{"compound": "wurtzite InP", "method": "DFT-HSE06", "calculated band-gap energy [eV]": 1.12, "experiment": "InP (P63mc): band gap 1.42 eV (nanostructure, 300 K, photoluminescence)"}
{"compound": "trigonal NbZr₂S₆ (niobium zirconium sulfide)", "space_group": "P3̄m1", "system": "at 3 GPa", "method": "rev-vdW-DF2", "average volume per atom [Å³ per atom]": 19.8}
{"compound": "tetragonal LaNi₂GaSi (lanthanum nickel gallium silicide)", "space_group": "I4mm", "method": "PET-OMat-S (machine-learned potential)", "average volume per atom [Å³ per atom]": 17.1}
{"compound": "monoclinic N₂O₃Rb₂SSe₂", "space_group": "Pm", "system": "-0.8% biaxial strain in the (001) plane", "method": "DFT-PBEsol", "remark": "doubtful", "hole conductivity effective mass (directional harmonic mean) [m0]": 2.971}
{"compound": "Sc3TaO7", "space_group": "Cmmm", "method": "mBJ", "hole conductivity effective mass (directional harmonic mean) [m0]": 0.874}
{"compound": "hexagonal Co₂IrNiAs₂ (cobalt iridium nickel arsenide)", "space_group": "P6̄2m", "system": "-2% biaxial strain in the (0001) plane", "method": "MACE-MPA-0 (machine-learned potential)", "strain-induced change in total energy [meV atom⁻¹]": 8.537, "mean biaxial stress (tension positive) [GPa]": -5.441}
{"compound": "Mg2Cd2O3S", "space_group": "P4/mmm", "method": "MACE-MPA-0 (machine-learned potential)", "elastic stiffness constant C44 [GPa]": 44.94}
{"compound": "cubic Fe₃RhN (iron rhodium nitride)", "space_group": "Pm3̄m", "system": "-1.6% biaxial strain in the (111) plane", "method": "DFT-PBE", "remark": "doubtful", "strain-induced change in total energy [meV atom⁻¹]": 5.271, "mean biaxial stress (tension positive) [GPa]": -4.778}
{"compound": "trigonal HfSSe", "space_group": "P3m1", "system": "-0.75% uniaxial strain along [1-100]", "method": "DFT (LDA)", "average volume per atom [Å³ per atom]": 21.8}
{"compound": "orthorhombic BaH₂Te₂Ti", "space_group": "Pmm2", "method": "PET-OMat-S (machine-learned potential)", "bulk modulus K [GPa]": 54}
{"compound": "tetragonal intermetallic Th₂Ag", "space_group": "I4/mcm", "method": "DFT-r2SCAN", "lowest zone-center optical phonon frequency (negative if imaginary) [1/cm]": 54.85}
{"compound": "monoclinic B₃Ni₄", "system": "+1.5% biaxial strain in the (100) plane", "method": "DFT-PBE", "a-axis length [Å]": 6.302, "lattice parameter b [Å]": 4.967, "length of lattice vector c [Å]": 7.965, "mass density [g/cm³]": 7.274, "mean nearest-neighbor separation [Å]": 2.002, "shortest B–X distance (X in the first shell) [Å]": 1.877, "experiment": "B3Ni4 (C2/c): a = 6.428, b = 4.88, c = 7.819 Å (crystal structure refinement, on the paper's own axes); unstrained B3Ni4 (monoclinic, C2/c): density 7.43 g/cm³ (theoretical density from lattice)"}
{"compound": "GaInN2", "space_group": "P-6m2", "method": "DFT-PBEsol", "mass density [g/cm³]": 6.733, "mean nearest-neighbor separation [Å]": 2.058, "a-axis length [Å]": 3.564, "length of lattice vector c [Å]": 4.764, "⟨dNN⟩ (In site, 3-fold coordination) [Å]": 2.058}
{"compound": "L12 Au₃Pt", "space_group": "Pm3̄m", "method": "MACE-MPA-0 (machine-learned potential)", "average volume per atom [Å³ per atom]": 17.4}
{"compound": "Lu2GaAlO6", "space_group": "R3", "method": "DFT-PBE", "formation energy per atom [eV/atom]": -2.90}
{"compound": "trigonal intermetallic RuCu₉Al₂", "space_group": "P3̄m1", "system": "at 10 GPa", "method": "DFT-r2SCAN", "change in cell volume [%]": -5.212}
{"compound": "monoclinic AlAs₃Ga₅P₃", "space_group": "Cm", "system": "+2% uniaxial strain along [100]", "method": "GFN1-xTB (tight binding)", "average volume per atom [Å³ per atom]": 23.0}
{"compound": "hexagonal MoNbS₃Se", "space_group": "P6̄m2", "method": "PBE+D3(BJ)", "average volume per atom [Å³ per atom]": 18.6}
{"compound": "LiInS2", "space_group": "Pna21", "system": "+2.25% shear strain between [100] and [010]", "method": "DFT-PBE", "lowest zone-center optical phonon frequency (negative if imaginary) [1/cm]": 55.50}
{"compound": "CaCdZn2O4", "space_group": "Amm2", "system": "+3% biaxial strain in the (010) plane, other dimensions held", "method": "PBEsol+SOC", "calculated band-gap energy [eV]": 0.68}
{"compound": "hexagonal GaInO₃", "method": "LAK", "hole conductivity effective mass (directional harmonic mean) [m0]": 1.642}
{"compound": "rhombohedral Ge₇Si₆Sn", "space_group": "R3m", "system": "+1% uniaxial strain along [0001]", "method": "DFT-PBEsol", "mean transverse normal strain [%]": -0.172}
{"compound": "CsPd2F5", "space_group": "Imma", "system": "+1.5% biaxial strain in the (001) plane", "method": "DFT-PBE", "a-axis length [Å]": 6.472, "lattice parameter b [Å]": 8.219, "length of lattice vector c [Å]": 11.21, "mass density [g/cm³]": 4.909, "mean nearest-neighbor separation [Å]": 2.210, "shortest Cs–X distance (X in the first shell) [Å]": 3.160, "experiment": "CsPd2F5 (Imma): a = 6.473, b = 7.853, c = 10.718 Å (diffraction, on the paper's own axes)"}
{"compound": "hexagonal YNbSe₄ (yttrium niobium selenide)", "space_group": "P6̄m2", "method": "DFT (LDA)", "average volume per atom [Å³ per atom]": 23.0}